Calculated properties

DFT-PBEsol predicts that Fe$_{2}$BC (P-6m2) has a formation energy from the elements of -0.02 eV/atom.

PBEsol+D3(BJ) predicts that CsKLaBiSe4 (P2/m) has a calculated lowest direct bandgap of 1.869 eV.

DFT (r2SCAN) predicts that HfZr4C4P (I4/mmm) has a V/N of 14.1 A^3/atom.

DFT (r2SCAN) gives Ta$_{2}$Cr$_{3}$Ru (R-3m) an a-axis length of 4.832 Å, a cell parameter along the c axis of 12.49 Å, a theoretical density of 12.21 g/cm^3 and a mean nearest-neighbour distance of 2.573 Å.

PET-OMAD-S (machine-learned potential) gives PbCd$_{2}$S$_{3}$ (C2/c) a formation energy from the elements of -0.54 eV/atom.

DFT (r2SCAN) gives Ca$_{4}$Mg$_{2}$As$_{2}$BiSb (Cm) a formation energy from the elements of -1.12 eV/atom.

DFT-PBEsol gives NbCo3 (I4/mmm) (at 1.5 GPa) a V/N of 11.6 A^3/atom.

DFT-PBEsol predicts that EuOH (R-3m) has a net spin moment of 2.00 μB per atom.

PBEsol+SOC predicts that Co$_{3}$Al$_{3}$Si (R-3m) has a net spin moment of 0.10 μB per atom.

DFT-PBEsol predicts that MoFeGa (Imm2) (spins up-up-down) has an a-axis length of 2.821 Å, a b of 2.824 Å, a cell parameter along the c axis of 9.673 Å, a theoretical density of 9.546 g/cm^3 and a mean nearest-neighbour distance of 2.483 Å.

hybrid DFT (HSE06) predicts that CsY2F7 (Cmmm) has a calculated lowest direct bandgap of 8.909 eV.

DFT-PBEsol gives Sr$_{2}$BiSbO$_{6}$ (R-3) a directional harmonic mean hole mass ⟨1/m$_{h}$*⟩⁻¹ of 1.168 m₀.

PET-OMat-S (machine-learned potential) predicts that Lu$_{3}$CAs (Cmcm) has a formation energy from the elements of -0.82 eV/atom.

MS0 predicts that PuIn$_{3}$ (P4/mmm) (+2.4% biaxial strain in the (001) plane) (remark: not the ground state) has a net spin moment of 0.00 μB per atom.

hybrid DFT (HSE06) gives CaBeAsH (P3m1) (on the lattice of CaBePH) a mean nearest-neighbour distance of 1.838 Å and an average nearest-neighbor distance at the 3-coordinate As site of 2.229 Å.

Measurements on VSi2 (P6422) find a volume of 12.82 Å³/atom (diffraction). DFT (LDA) gives VSi$_{2}$ (Fm-3m) (remark: doubtful) a V/N of 14.9 A^3/atom.

SevenNet-0 (machine-learned potential) gives NbPt (P2/m) (+3.38% shear strain between [001] and [010]) a strain energy per atom of 2.939 meV/atom and a τ$_{shear}$ of 1.676 GPa.

DFT-PBEsol gives Mn$_{2}$Pt$_{10}$AsP (I4/mmm) (spins alternating (101) planes) a V/N of 15.2 A^3/atom.

MACE-MPA-0 (machine-learned potential) gives TiV$_{2}$Co (Immm) an isotropic shear modulus μ (Hill approximation) of 50.37 GPa, a Young's modulus E in the Hill approximation of 137.0 GPa, a Poisson's ratio ν$_{H}$ in the Hill approximation of 0.360, a polycrystalline longitudinal elastic wave velocity v$_{l}$ of 5.955 km s⁻¹, an isotropic aggregate V$_{S}$ of 2.785 km s⁻¹ and a Θ$_{D}$ (elastic) of 393.6 K.

GFN1-xTB (tight binding) gives Ru$_{8}$Cu (I4/mmm) a V/N of 14.1 A^3/atom.

LDA (VWN) gives Sc$_{4}$AuAg$_{2}$Cd (R-3m) (+3% uniaxial strain along [0001]) a DOS near E$_{F}$ (about ±0.2 eV) of 0.957 states/eV per atom.

hybrid DFT (HSE06) predicts that InSbF$_{6}$ (C2/m) (+1.5% uniaxial strain along [100]) has a longest In–neighbour distance in the first coordination sphere of 2.089 Å and a mean ε$_{trans}$ of 0.112 %.

DFT (r2SCAN) predicts that LaBi$_{2}$O$_{4}$I (P4/mmm) has a formation energy from the elements of -2.12 eV/atom.

HSE06+D3(BJ) predicts that TaWS$_{3}$Se (P3m1) has a formation energy from the elements of -1.04 eV/atom.

HISS predicts that FePd$_{4}$Au (Pmmm) (spins parallel) has a net spin moment of 0.71 μB per atom.

EAM (force field) gives WPt5 (P-62m) an elastic tensor component C$_{44}$ of 25.54 GPa, a Poisson's ratio ν$_{H}$ in the Hill approximation of 0.412, a polycrystalline longitudinal elastic wave velocity v$_{l}$ of 3.735 km s⁻¹, an isotropic aggregate V$_{S}$ of 1.442 km s⁻¹ and a Θ$_{D}$ (elastic) of 194.4 K.

DFT-PBEsol gives Ba$_{2}$TiRuO$_{6}$ (P4/mmm) (remark: without LO-TO splitting) an ω$_{max}$(Γ) of 660 cm⁻¹.

GAM gives matlockite-type GdOCl (+3% uniaxial strain along [001]) a calculated E$_{g}$ of 2.17 eV.

SevenNet-0 (machine-learned potential) predicts that In$_{2}$C$_{3}$P$_{6}$ (Cmmm) (remark: doubtful: it relaxed to a cell whose proportions differ from the given one's by over 8%) has a lowest zone-center optical phonon frequency (negative if imaginary) of -63.55 cm⁻¹.

DFT (r2SCAN) gives NaLi$_{2}$LaP$_{2}$ (P-3m1) a directional harmonic mean hole mass ⟨1/m$_{h}$*⟩⁻¹ of 0.483 m₀.

BEEF-vdW gives MnRu (Imma) a DOS near E$_{F}$ (about ±0.2 eV) of 1.014 states/eV per atom, an average band velocity magnitude at E$_{F}$ of 2.944 10⁵ m/s, an electron spin polarization in an energy window around E$_{F}$ of 25.96 % and a maximum atom-resolved spin moment of 3.211 μB.

In the lab, HgTe (F-43m) shows a refractive index of 3.7. DFT (r2SCAN) predicts that HgTe (P63/mmc) (remark: doubtful: it relaxed to a cell whose proportions differ from the given one's by over 8%) has a reflectance (589 nm) of 28.72 %, a 589 nm refractive index of 2.951, an extinction coefficient at 589 nm of 0.974, a 193 nm refractive index of 1.114 and an extinction coefficient at 193 nm of 1.621.